DFT results

According to vdW-DF2, PdSe [P42/mbc] has a mean atomic volume of 22.8 Å³ per atom. In the lab, PdSe (P42/mbc) shows a volume of 19.50 Å³/atom (153 K, diffraction).